compound  symmetry  system  experiment  method  remark  result
nickel oxide (NiO)  -  atomically thin sheet  -  PBEsol  -  net moment 0.5 μB per atom
tetragonal barium iron hafnium oxide (BaFe2HfO6)  #123  -  -  PBEsol  doubtful  net moment 0.4 μB per atom
monoclinic cobalt platinum nickel silicide (CoPtNi2Si4)  #6  +1% (001) biaxial strain  -  r2SCAN  -  longest distance from Si to its first shell of neighbours 2.629 Å; strain normal to the (001) plane -0.894 %
monoclinic zinc indium gallium telluride (ZnInGaTe4)  #5  +1.5% (001) biaxial strain  -  LAK  doubtful  mean electron mass 0.25 electron masses
Sb2Te3  -  atomically thin sheet  -  revPBE  -  electron affinity 4.3 eV
hexagonal ordered InGa0.5Al0.5O3  #187  +1% (11-20) biaxial strain  -  PBEsol  doubtful  hole mass (harmonic mean over directions) 1.827 m_e
rhombohedral ordered Ge0.1Si0.9  #160  -  -  GFN1-xTB (tight binding)  -  bulk modulus 83 GPa
W2TeO9  Cmmm  -  -  PET-OMat-S (machine-learned potential)  without LO-TO splitting  top optical phonon 985 cm⁻¹
tetragonal SrSiN2  #129  -  SrSiN2 (P21/c): volume 13.81 Å³/atom (diffraction)  PET-MAD-S 1.6 (machine-learned potential)  -  volume 13 Å³ per atom
orthorhombic HAlO2  #58  -  -  PBE0  -  computed smallest direct gap 8.688 eV
orthorhombic ordered Zr0.75Hf0.25O2  #38  -0.75% (001) biaxial strain  -  PBEsol  -  energy relative to the unstrained cell 2.327 meV/atom; mean in-plane stress, positive in tension -4.298 GPa
tetragonal tin lead germanide (SnPbGe2)  #115  -  -  PBE+D3(BJ)  doubtful  density of states within about 0.2 eV of the Fermi level 0.132 states/eV per atom
YScO3  P3m1  -  -  GW (G₀W₀@PBE)  -  computed smallest direct gap 6.023 eV
orthorhombic zirconium molybdenum sulfide (ZrMo3S8)  #25  -1.2% (010) biaxial strain  -  rev-vdW-DF2  -  computed band gap 0.0 eV
trigonal SnCd2Se2Te  #156  at a pressure of 3 GPa  -  PBEsol  -  change in volume -4.322 %
cubic tungsten gallium sulfide (W4GaS8)  #216  +0.75% (001) biaxial strain  -  PBE  -  density 7.410 g/cm³; mean distance to the nearest neighbour 2.353 Å; shortest distance from S to its first shell of neighbours 2.335 Å; longest distance from S to its first shell of neighbours 2.614 Å; strain normal to the (001) plane -0.705 %